Computed values

Zr₅Sn₃ (P6₃/mcm, No. 193) was studied in optB86b-vdW, where its volume per atom equals 22.4 A^3/atom.
tetragonal barium dioxide was studied in r2SCAN+rVV10, where its volume per atom equals 16.3 A^3/atom. In the lab, it shows a volume of 16.52 Å³/atom (diffraction).
fcc caesium was studied in vdW-DF2, where its volume per atom equals 108.4 A^3/atom. In experiments on Cs (Im-3m), the volume is 110.45 Å³/atom (5 K, diffraction).
Na₂In₂GeS₆ (Cc, No. 9) was studied in PBE0, where its volume per atom equals 26.1 A^3/atom. In experiments on it, the volume is 25.07 Å³/atom (293 K, diffraction).
GdNi (Cmcm, No. 63) was studied in vdW-DF-cx, where its volume per atom equals 19.6 A^3/atom. In the lab, it shows a volume of 20.66 Å³/atom (diffraction).
antifluorite disodium selenide was studied in r2SCAN, where its volume per atom equals 26.2 A^3/atom. In experiments on it, the volume is 26.31 Å³/atom (diffraction).
Ca2Ta2O7 (C2) was studied in HSE06+D3, where its volume per atom equals 12.6 A^3/atom. As measured, Ca2Ta2O7 (Fd-3m) has a volume of 12.67 Å³/atom (diffraction).
Within PBE+U, scheelite-type lead tungsten oxide (I4₁/a, No. 88) is found to have a volume per atom of 15.7 A^3/atom. As measured, it has a volume of 14.89 Å³/atom (diffraction).
Within r2SCAN+rVV10, V₅Ge₃ (I4/mcm, No. 140) is found to have a volume per atom of 13.7 A^3/atom. Measurements on V5Ge3 (P63/mcm) find a volume of 14.23 Å³/atom (diffraction).
Within MS2, scheelite-type calcium molybdenum oxide is found to have a volume per atom of 13.0 A^3/atom. Measurements on it find a volume of 12.98 Å³/atom (diffraction).
Within HSE06+D3, thallium selenide iodide (Tl₆SeI₄) (P4/mnc, No. 128) is found to have a volume per atom of 35.3 A^3/atom. In experiments on Tl6SeI4 (P4/mnc), the volume is 37.04 Å³/atom (diffraction).
Within r2SCAN, Cs2ZnGe3S8 (P21/c) (remark: it relaxed far from the starting structure) is found to have a volume per atom of 28.9 A^3/atom. In the lab, it shows a volume of 27.55 Å³/atom (293 K, diffraction).